Computed values

| crystal | space group | system | method | remark | result | experimental value |
|---|---|---|---|---|---|---|
| Ga2Te5 | I4/m | +2.4% biaxial strain in the (001) plane, other dimensions held | GGA-PBEsol | - | energy relative to the unstrained cell 3.999 meV/atom; mean in-plane stress, positive in tension 0.960 GPa | - |
| ordered ScTe0.5S0.5 | #160 | -1% equibiaxial strain in (11-20) | PET-OMat-S (machine-learned potential) | - | lowest optical phonon at the zone centre (negative if imaginary) 140.1 cm⁻¹ | - |
| Zn2Mg2BeTe5 | #160 | uniaxial strain ∥ [1-100]: +2.4% | DSH | - | calculated band gap 3.03 eV | - |
| MgCN2 | #194 | uniaxial strain ∥ [1-100]: -3.6% | HSE | - | mean transverse strain 0.732 % | - |
| AlHf2N | #166 | - | GGA-PBEsol | - | resistivity times mean free path, ρλ (mean over directions) 16.17 10⁻¹⁶ Ω m²; resistivity times mean free path, ρλ (in the basal plane) 16.50 10⁻¹⁶ Ω m²; resistivity times mean free path, ρλ (along c) 15.56 10⁻¹⁶ Ω m²; Poisson's ratio (Hill average) 0.250; longitudinal speed of sound in a polycrystal 5.158 km/s; transverse speed of sound in a polycrystal 2.978 km/s | - |
| V2ZnO6 | #5 | -0.75% equibiaxial strain in (100) | GGA-PBEsol | - | calculated smallest direct gap 2.609 eV | unstrained V2ZnO6 (C2/m): smallest direct gap 2.6 eV (powder, diffuse reflectance) |
| Mo3Ta | #10 | - | LDA (VWN) | - | density of states within about 0.2 eV of the Fermi level 0.464 states/eV per atom; mean Fermi velocity 7.201 10⁵ m/s | - |
| ordered Ge0.25Sn0.625Si0.125 | #35 | +3% equibiaxial strain in (001) | MS2 | - | density of states within about 0.2 eV of the Fermi level 0.107 states/eV per atom | - |
| AgRbCsSb | #40 | - | GGA-PBEsol | - | calculated band gap 1.22 eV | - |
| ordered LaW2Si0.5Ge1.5C | #107 | uniaxial strain ∥ [110]: -1.6% | GGA-PBEsol | - | density of states within about 0.4 eV of the Fermi level 0.461 states/eV per atom; energy relative to the unstrained cell 5.355 meV/atom; uniaxial stress, positive in tension -6.491 GPa | - |
| ordered SrGa1.5Al0.5 | #187 | - | r²SCAN | doubtful | density of states within about 0.2 eV of the Fermi level 0.380 states/eV per atom | - |
| Rb2SCl6 | #225 | - | GGA-PBEsol | without LO-TO splitting | top optical phonon 354 cm-1 | - |
| In2Cu | #123 | - | r2SCAN+rVV10 | - | volume 20.7 Å³/atom | - |
| ReIn | P6/mmm | - | SevenNet-0 (machine-learned potential) | - | bulk modulus 135 GPa | - |
| cinnabar (HgS) | - | - | HSE06+D3(BJ) | doubtful: it includes the strain energy of another functional's geometry | energy relative to the zinc blende structure -3.43 meV/atom | - |
| CaC2 | #136 | - | r2SCAN+rVV10 | - | volume 17.0 Å³/atom | CaC2 (P-1): volume 16.32 Å³/atom (diffraction) |